Computed values

A two-dimensional structure of tetragonal SnF4 (I4/mmm) (2L) was studied in r2SCAN+D3(BJ), where its electron affinity equals 6.59 eV.

Within HSE06@PBE, the GaP (110) surface (7.8 Å slab) is found to have an electron affinity of 3.86 eV. In experiments on it, the electron affinity is 3.74 eV ((110) face, photoemission ionisation energy less the band gap).

Within MS2, the CuPt-ordered GaAlAs2 (11-20) surface (R3m) (16.1 Å slab) is found to have an electron affinity of 4.23 eV.

Within PBE+D2, the MgO (001) surface (8.4 Å slab) is found to have an electron affinity of 1.63 eV. When MgO (Fm-3m) is measured, the electron affinity is 1.2 eV.

A two-dimensional structure of 4H-SnS2 (P6_3mc) (4L) was studied in HSEsol (remark: doubtful), where its electron affinity equals 5.25 eV. As measured, SnS2 (P-3m1) has an electron affinity of 4.16 eV (single crystal, 300 K, slight surface contamination, possible band bending, XPS and IPES).

Within PW91, a Bi_Sb[0] center in a sheet of Bi2Sb2SeTe5 (20-site supercell) is found to have an electron affinity of 4.43 eV.

Within DFT (LDA), the (010) surface of HfNbO4 (Pmmn) (7.2 Å film) is found to have an electron affinity of 3.54 eV.

Within PBE0@PBE, the (100) surface of InAlO3 (C2/m) (6.3 Å film) is found to have an electron affinity of 3.40 eV.

Within PBE0@PBE, a sheet of CdCl2 (P-4m2) (5 layers) is found to have an electron affinity of 3.97 eV.

The (110) surface of LaSO (Cmce) (8.0 Å film) was studied in HSE06+D3(BJ), where its electron affinity equals 1.39 eV.

Within PBE0@PBE, the rhombohedral CdZnS2 (11-20) surface (R3m) (8.0 Å slab) is found to have an electron affinity of 3.50 eV.

Within rVV10, a sheet of H2P2ZrO6 (P-3m1) (1 layer) is found to have an electron affinity of 2.29 eV.

A sheet of Bi2BrI5 (Cm) (2 layers) was studied in PBE+D3(BJ) (remark: doubtful), where its electron affinity equals 4.13 eV.

the monoclinic La3LuO6 (010) surface (Cm) (5.8 Å slab) was studied in DFT (LDA) (remark: doubtful: the cell's symmetry or starting geometry may have kept it from a lower structure), where its electron affinity equals 1.56 eV.

Within r2SCAN+D3(BJ)-ATM, a two-dimensional structure of MgTiO3 is found to have an electron affinity of 1.44 eV.

A two-dimensional structure of CdI2-type SnSe2 (5L) was studied in DFT (LDA), where its electron affinity equals 5.64 eV. In the lab, SnSe2 (P-3m1) shows an electron affinity of 5.18 eV (n-type).